With SevenNet-0 (machine-learned potential), we obtain for Mg₂TaS₃ (P-3m1) (remark: without LO-TO splitting) a highest optical phonon frequency at Γ of 331 cm^-1.

Calculations on ZrTiGe (P-62m) (at 15 GPa) with DFT (PBEsol) yield an average volume per atom of 16.5 Å³ per atom.

With MACE-MPA-0 (machine-learned potential), we obtain for Mo₅Ru₃Ni₂ (Cm) (at 10 GPa) an average volume per atom of 13.7 Å³ per atom.

With PET-OMat-S (machine-learned potential), we obtain for Sr₃Ca₃Zn₂ (Pmm2) an average volume per atom of 37.5 Å³ per atom.

Calculations on MgRuCuZn (Pmmm) (+3.6% biaxial strain in the (001) plane) with r2SCAN meta-GGA yield a longest Zn–neighbour distance in the first coordination sphere of 2.850 Å and an out-of-plane strain ε_⊥ for the (001) orientation of -3.195 %.

With r2SCAN meta-GGA, we obtain for As₄Te₃ (R-3m) (-0.8% biaxial strain in the (0001) plane) an a of 3.963 Å, a unit-cell edge length c of 41.08 Å, a calculated density of 6.085 g/cm³, an average distance from each atom to its closest neighbor of 2.770 Å, a shortest Te–neighbor distance in the first coordination shell of 2.804 Å and a longest Te–neighbour distance in the first coordination sphere of 2.971 Å.

With TASK, we obtain for plutonium diselenide (P4/nmm) (+1% biaxial strain in the (001) plane) an average DOS within approximately ±0.2 eV of the Fermi level of 0.907 states/eV per atom, a spin polarization near E_F of 85.66 % and a max. atomic spin moment m_s of 5.167 Bohr magnetons.

With DFT (PBEsol), we obtain for Cu₃AsSe₃ (R3c) a ΔH_f of -0.07 eV atom⁻¹. Experiment gives Cu3AsSe3 (phase not stated) a formation enthalpy of -151.5 kJ/mol (298 K, EMF).

Calculations on Nb₃CrC₂N₂ (P3m1) (spins alternating (0001) planes) with v2-sregTM yield an average DOS within approximately ±0.4 eV of the Fermi level of 0.422 states/eV per atom and a max. atomic spin moment m_s of 1.813 Bohr magnetons.

With RPA@PBEsol, we obtain for PtNi₃ (I4/mmm) (spins ferromagnetic) (remark: doubtful: it includes the strain energy of another functional's geometry) a ΔH_f of -0.09 eV atom⁻¹.

Calculations on Cs₂Na₂HgSb₂ (R-3m) with PET-MAD-S 1.6 (machine-learned potential) yield a C11 of 19.79 GPa, a C12 of 5.65 GPa, a C13 of 5.90 GPa, a C33 of 30.98 GPa and a C44 of -4.91 GPa.

Calculations on Mn2MoN (R3m) (-1% biaxial strain in the (11-20) plane) with DFT (PBEsol) yield an average volume per atom of 10.3 Å³ per atom.

With WC, we obtain for PbGe4O9 (C2) a ΔH_f of -1.62 eV atom⁻¹.

With r2SCAN meta-GGA, we obtain for Ga₄Al₂N₅P (Cm) (at 6 GPa) a longest P–neighbour distance in the first coordination sphere of 2.208 Å and a volumetric strain of -3.267 %.

Calculations on magnesium titanate (R-3c) with HSE06 hybrid DFT yield an average volume per atom of 10.1 Å³ per atom. In the lab, MgTiO3 (R-3) shows a volume of 10.25 Å³/atom (diffraction).

With SevenNet-0 (machine-learned potential), we obtain for TiRhCoZn (F-43m) (remark: without LO-TO splitting) a highest optical phonon frequency at Γ of 183 cm^-1.